First-principles data

crystal & space group & case & observed & theory & remark & result \\
\hline
hexagonal ordered Si$_{0.5}$Sn$_{0.5}$ & P6$_3$mc & +1% biaxial strain in (0001), no Poisson relaxation & - & GFN1-xTB (tight binding) & - & lowest optical phonon at the zone centre (negative if imaginary) 29.98 cm⁻¹ \\
RbNbF3 & Pm-3m & at 8 GPa & - & PBE & - & lattice constant a 4.236 Å; density 5.144 g/cm³; mean distance to the nearest neighbour 2.293 Å; shortest distance from F to its first shell of neighbours 2.118 Å; longest distance from F to its first shell of neighbours 2.118 Å; change in volume -8.757 % \\
monoclinic MnZnS$_2$ & Cm & (010)-plane biaxial strain: +2% & - & r2SCAN & - & theoretical band gap 1.91 eV \\
FeTe & - & 2D sheet & - & HSE06 & - & largest spin moment on one atom 2.943 μB \\
Na2LiBi3S6 & P2/m & - & - & PET-MAD-S 1.6 (machine-learned potential) & - & energy of formation -0.82 eV/atom \\
tetragonal PbSnHf$_2$O$_6$ & P4/mmm & - & - & PBEsol & doubtful & mean electron mass 0.25 m_e \\
rhombohedral Co$_2$PdNi$_2$ & R$\bar{3}$m & (0001)-plane biaxial strain: -1% & - & PBEsol & - & density of states within about 0.2 eV of the Fermi level 1.200 states/eV per atom; spin polarisation near the Fermi level -71.94 %; largest spin moment on one atom 1.747 μB; energy relative to the unstrained cell 3.384 meV/atom; mean in-plane stress, positive in tension -4.929 GPa \\
cubic NiSi$_2$ & Fm$\bar{3}$m & (111)-plane biaxial strain: -1% & - & WC & - & theoretical band gap 0.00 eV \\
orthorhombic CrMoN$_2$ & Pmm2 & - & - & LDA & - & energy of formation -0.82 eV/atom \\
monoclinic ZrGeSi & C2/c & uniaxial strain ∥ [001]: -3.6% & - & PBEsol & - & longest distance from Ge to its first shell of neighbours 3.484 Å; mean transverse strain 0.777 % \\
orthorhombic Ba$_3$ZrTi$_2$O$_9$ & Cmmm & uniaxial strain ∥ [100]: +3% & - & PBE & - & lattice constant a 5.947 Å; lattice constant b 17.22 Å; lattice constant c 4.082 Å; density 5.901 g/cm³; mean distance to the nearest neighbour 2.177 Å; shortest distance from O to its first shell of neighbours 1.991 Å \\
TiSeTe & - & sheet & - & PW91 & doubtful & work function 4.97 eV \\
monoclinic Ge$_2$Sb$_2$S$_2$Te$_3$ & Cm & - & - & PBE & - & mean electron mass 0.13 m_e \\
tetragonal BaSrTi$_2$O$_6$ & P4/mmm & - & - & PBEsol & doubtful & hole mass (harmonic mean over directions) 1.135 m_e \\
hexagonal SrCuSb & P6$_3$/mmc & - & a = 4.527, c = 8.749 Å (295 K, powder XRD) & r2SCAN & - & lattice constant a 4.514 Å; lattice constant c 8.896 Å; density 5.774 g/cm³; mean distance to the nearest neighbour 2.879 Å; shortest distance from Sb to its first shell of neighbours 2.606 Å; longest distance from Sb to its first shell of neighbours 2.606 Å \\
Pt2Si & P-62m & - & - & r2SCAN+SOC & - & theoretical band gap 0.00 eV \\